Computed values

1. orthorhombic SrI2(0 0 1) slab in Pnma, 12.8 Å thick film: PBE valence band maximum below the vacuum level 6.8 eV
2. monoclinic ordered Sb2Se1.5Te1.5 in Pm, isolated sheet, thickness of 2 layers: HSE06@PBE (remark: doubtful) valence band maximum below the vacuum level 5.4 eV
3. zinc-blende AlN(1 1 0) slab, 9.3 Å thick film: PBEsol+D3(BJ) valence band maximum below the vacuum level 5.7 eV [experiment: AlN (P63mc): ionisation energy 9.5 eV (air-exposed epitaxial film, unchanged after sputter and anneal, synchrotron ARUPS)]
4. orthorhombic ordered Ge0.5Si0.5O2(0 1 0) slab in Cmmm, 12.3 Å thick film: PBE valence band maximum below the vacuum level 7.8 eV
5. tungstenite (WS2) in P63/mmc, isolated sheet, thickness of 3 layers: vdW-DF2 valence band maximum below the vacuum level 5.6 eV [experiment: WS2 (R3m): ionisation energy 5.74 eV (film, 1 layer)]
6. tetragonal SrCaSbI(1 1 0) slab in P4/mmm, 6.6 Å thick film: r²SCAN+D3(BJ) valence band maximum below the vacuum level 4.0 eV
7. hexagonal TiO2(11-20) slab in P6222, 9.5 Å thick film: PBEsol valence band maximum below the vacuum level 7.3 eV [experiment: TiO2 (phase not stated): ionisation energy 7.3 eV]
8. tetragonal SnSe2(1 1 0) slab in I-42d, 8.9 Å thick film: PW91 valence band maximum below the vacuum level 6.1 eV
9. In3GaTe2Se2 in Cm, sheet, 2 layers: PBE+D3(BJ) (remark: doubtful) valence band maximum below the vacuum level 5.3 eV
10. FeB2 in Pnma, (100) surface, 4.8 Å film: vdW-DF-cx valence band maximum below the vacuum level 5.5 eV
11. monoclinic ordered GaP0.8As0.2(0 1 0) slab in Cm, 7.9 Å thick film: WC valence band maximum below the vacuum level 5.3 eV
12. CrOCl, isolated sheet: LDA valence band maximum below the vacuum level 5.5 eV
13. orthorhombic InGa2As3(1 1 0) slab in Cmc21, 8.0 Å thick film: PBE+D3(BJ) valence band maximum below the vacuum level 5.1 eV
14. rhombohedral ordered Hg0.5Zn0.5Se0.5Te0.5(11-20) slab in R3m, 6.5 Å thick film: r2SCAN valence band maximum below the vacuum level 5.5 eV
15. rhombohedral MnBi2Te4 in R-3m, isolated sheet, 1 monolayer: rSCAN valence band maximum below the vacuum level 5.0 eV
16. NaI, thin (110)-oriented layer, t ≈ 11 Å, outermost Na atoms replaced with Rb: PBEsol valence band maximum below the vacuum level 4.4 eV
17. Cd3SeS2 in Cmc21, (110) surface, 6.3 Å film: HSE06@PBE valence band maximum below the vacuum level 6.6 eV
18. GaTe, isolated sheet: r2SCAN valence band maximum below the vacuum level 5.5 eV
19. trigonal ordered In0.5Ga0.5As(11-20) slab in P3m1, 6.3 Å thick film: r²SCAN+D3(BJ) valence band maximum below the vacuum level 5.5 eV
20. Mg3ZnO4 in P4/mmm, (110) surface, 6.3 Å film: PBE+D3(BJ) valence band maximum below the vacuum level 4.8 eV
21. monoclinic Zr2SnPtS8 in C2/m, isolated sheet, 1 monolayer: LDA valence band maximum below the vacuum level 6.5 eV
22. ZrS2, isolated sheet, biaxial strain ε∥ = +1%: HSE06 valence band maximum below the vacuum level 7.1 eV
23. rhombohedral AlBN2(11-20) slab in R3m, 4.3 Å thick film: PBE valence band maximum below the vacuum level 4.8 eV
24. rhombohedral ordered KCl0.8Br0.2(11-20) slab in R-3m, 4.6 Å thick film: PBE valence band maximum below the vacuum level 5.8 eV